| formula | symmetry | system | functional | cell volume per atom [A^3/atom] | experimental value |
|---|---|---|---|---|---|
| SiGe | Ama2, #40 | -1% strain applied along the [010] axis | MACE-MPA-0 (machine-learned potential) | 21.6 | - |
| magnesium silicon phosphide (MgSiP2) | Pna21, #33 | - | DFT-LDA | 20.5 | MgSiP2 (I-42d): volume = 20.65 Å³/atom (diffraction) |
| La2NBr3 | Ibam, #72 | pressurized to 3 GPa | SevenNet-0+D3(BJ) (machine-learned potential) | 24.9 | - |
| tetragonal rutile tin dioxide | - | - | DFT (r2SCAN) | 12.1 | volume = 11.91 Å³/atom (diffraction) |
| Ga2In3As5 | Cm, #8 | (100) biaxial strain, ε = -3% | MACE-MPA-0+D3(BJ) (machine-learned potential) | 25.5 | - |
| Sn2Pb2RbCsO7 | P3, #143 | +1% strain applied along the [1-100] axis | PET-MAD-S 1.6 (machine-learned potential) | 22.1 | - |
| L12 FePd3 | - | - | DFT (PBE) | 14.7 | - |
| Zn2SSe | P3m1, #156 | (0001) biaxial strain, ε = -2.4% | Stillinger-Weber (force field) | 20.8 | - |
| Y2La4O9 | C2/m, #12 | - | DFT (r2SCAN) | 15.4 | - |
| WVSe2Te2 | P-6m2 | - | rev-vdW-DF2 | 22.7 | - |
| cubic HfO2 | Fm-3m | at 12 GPa | DFT (PBE) | 10.4 | HfO2 (Fm-3m) at ambient pressure: volume = 11.15 Å³/atom (diffraction) |
| Co2CaSi3 | P6/mmm, #191 | - | DFT (PBE) | 14.1 | - |
| bismuth monoselenide (BiSe) | Fm-3m, #225 | pressurized to 2 GPa | rSCAN | 27.8 | BiSe (Fm-3m) at ambient pressure: volume = 26.87 Å³/atom (diffraction) |
| copper peroxide (CuO2) | Cmcm, #63 | - | r2SCAN+rVV10 | 9.4 | CuO2 (Fmmm): volume = 18.93 Å³/atom (diffraction) |
| In4PN3 | P-43m, #215 | - | DFT-LDA | 17.5 | - |
| Ru2P3 | P63/mmc, #194 | - | DFT (PBEsol) | 14.8 | - |
| AlMnGd2O6 | R-3, #148 | pressurized to 8 GPa | DFT (PBE) | 10.7 | - |
| IrLaSr2O6 | R-3, #148 | - | MACE-MPA-0 (machine-learned potential) | 15.2 | - |
| WNb3Se8 | Cmmm, #65 | pressurized to 6 GPa | DFT (r2SCAN) | 21.8 | - |
| Fe2Li7CsO6 | C2/m, #12 | - | PBE+U | 13.4 | - |
| orthorhombic perovskite strontium hafnate | Pnma, #62 | (001) biaxial strain, ε = +3.6% | DFT (PBEsol) | 14.1 | - |
| Cu3CSe | Amm2 | -0.8% uniaxial strain along [010] | PET-MAD-S 1.6 (machine-learned potential) | 12.6 | - |
| CoReZr | Amm2, #38 | - | DFT (PBE) | 15.7 | - |
| InTe | Fm-3m | -3.6% biaxial strain in the (001) plane | PBE+D3(BJ) | 28.2 | unstrained InTe (Fm-3m): volume = 29.22 Å³/atom (diffraction) |
| Ge2SbGaTe5 | P3m1, #156 | - | DFT-LDA | 27.2 | - |
| silica (SiO2) | P6522, #179 | +1.5% strain applied along the [0001] axis | DFT (PBEsol) | 18.3 | unstrained SiO2 (P3121): volume = 12.58 Å³/atom (diffraction) |
| In2AsP | P3m1, #156 | (0001) biaxial strain, ε = +2% | AM05 | 27.7 | - |
| B2 TiCo | Pm-3m, #221 | - | SevenNet-l3i5 (machine-learned potential) | 13.2 | - |
| InAl3P2As2 | R3m | at 4 GPa | GFN1-xTB (tight binding) | 21.5 | - |
| GaInSeTe | Ima2, #46 | (001) biaxial strain, ε = +1.5% | DFT (PBE) | 29.7 | - |
| Ru2TaN3 | P-3m1, #164 | pressurized to 9 GPa | DFT (PBE) | 9.8 | - |
| In2NAs | R3m, #160 | - | DFT-LDA | 21.1 | - |